- GeSc2Te4 (R-3m), +1.5% biaxial strain in the (0001) plane, other dimensions held: rVV10 (remark: without LO-TO splitting) highest phonon wavenumber at q = 0 (without LO–TO splitting) 223 cm⁻¹
- triclinic germanium(IV) oxide (P1): GGA-PBEsol (remark: without LO-TO splitting) highest phonon wavenumber at q = 0 (without LO–TO splitting) 962 cm⁻¹ [experimental value: GeO2 (rutile-type, P42/mnm): highest zone-centre phonon 873 cm⁻¹ (300 K, micro-Raman spectroscopy)]
- cubic KNa2P (Fm-3m): optPBE-vdW (remark: without LO-TO splitting) highest phonon wavenumber at q = 0 (without LO–TO splitting) 169 cm⁻¹
- tetragonal Cs2HfBr5I (I4mm), -1% uniaxial strain parallel to [110]: r²SCAN (remark: without LO-TO splitting) highest phonon wavenumber at q = 0 (without LO–TO splitting) 196 cm⁻¹
- hexagonal SrLiSb (P-6m2), lattice fixed to that of SrLiBi: PET-OMat-S (machine-learned potential) (remark: without LO-TO splitting) highest phonon wavenumber at q = 0 (without LO–TO splitting) 335 cm⁻¹
- trigonal TaMo2Si2C5 (P3m1): r²SCAN (remark: without LO-TO splitting) highest phonon wavenumber at q = 0 (without LO–TO splitting) 810 cm⁻¹
- monoclinic ordered Zn1.5Cd0.5OS (C2): r²SCAN (remark: without LO-TO splitting) highest phonon wavenumber at q = 0 (without LO–TO splitting) 474 cm⁻¹
- chalcopyrite ZnSiSb2: r²SCAN (remark: without LO-TO splitting) highest phonon wavenumber at q = 0 (without LO–TO splitting) 341 cm⁻¹
- orthorhombic NaAgS (Cmme): PET-MAD-S 1.6+D3(BJ) (machine-learned potential) (remark: doubtful: it relaxed to a cell whose proportions differ from the given one's by over 8%; without LO-TO splitting) highest phonon wavenumber at q = 0 (without LO–TO splitting) 334 cm⁻¹
- tetragonal Mg3SnS4 (P4/mmm), [100], [001] shear strain component = +5.4%: CHGNet 0.3.0 (machine-learned potential) (remark: without LO-TO splitting) highest phonon wavenumber at q = 0 (without LO–TO splitting) 282 cm⁻¹
- trigonal CV2 (P-3m1), +2% uniaxial strain parallel to [0001]: PET-OMat-S (machine-learned potential) (remark: without LO-TO splitting) highest phonon wavenumber at q = 0 (without LO–TO splitting) 660 cm⁻¹
- In8P7As (F-43m): GFN1-xTB (tight binding) (remark: without LO-TO splitting) highest phonon wavenumber at q = 0 (without LO–TO splitting) 332 cm⁻¹
- ScVB4 (P6/mmm): LDA (remark: without LO-TO splitting) highest phonon wavenumber at q = 0 (without LO–TO splitting) 884 cm⁻¹
- Al5Sb3As2 (Cm), +2.25% biaxial strain in the (001) plane, other dimensions held: GGA-PBEsol (remark: without LO-TO splitting) highest phonon wavenumber at q = 0 (without LO–TO splitting) 326 cm⁻¹
- TiNbNi2Zn2 (P-3m1), at 10 GPa: HSE06 (remark: without LO-TO splitting) highest phonon wavenumber at q = 0 (without LO–TO splitting) 335 cm⁻¹
- hexagonal CoAl3 (P6_3/mmc): EAM (force field) (remark: without LO-TO splitting) highest phonon wavenumber at q = 0 (without LO–TO splitting) 275 cm⁻¹
- monoclinic CaNi3ZnAl (P2/m): GGA-PBEsol (remark: without LO-TO splitting) highest phonon wavenumber at q = 0 (without LO–TO splitting) 370 cm⁻¹
- tetragonal Mg2Y2Au2AgZn (P-4m2): GGA-PBEsol (remark: without LO-TO splitting) highest phonon wavenumber at q = 0 (without LO–TO splitting) 223 cm⁻¹
- orthorhombic YGe3 (Cmcm), -2% uniaxial strain parallel to [010]: CHGNet 0.3.0 (machine-learned potential) (remark: without LO-TO splitting) highest phonon wavenumber at q = 0 (without LO–TO splitting) 181 cm⁻¹
- rhombohedral sodium bismuth disulfide (R3m): PET-OMAD-S (machine-learned potential) (remark: without LO-TO splitting) highest phonon wavenumber at q = 0 (without LO–TO splitting) 250 cm⁻¹
- CoGe2 (Pnnm): r²SCAN (remark: without LO-TO splitting) highest phonon wavenumber at q = 0 (without LO–TO splitting) 302 cm⁻¹
- tetragonal Al3BN2P2 (P-4m2): GGA-PBEsol (remark: without LO-TO splitting) highest phonon wavenumber at q = 0 (without LO–TO splitting) 717 cm⁻¹
- orthorhombic NiSi2P3 (Imm2): GGA-PBEsol (remark: without LO-TO splitting) highest phonon wavenumber at q = 0 (without LO–TO splitting) 508 cm⁻¹
- AuIn2SnBi (P3m1): HSE06 (remark: without LO-TO splitting) highest phonon wavenumber at q = 0 (without LO–TO splitting) 133 cm⁻¹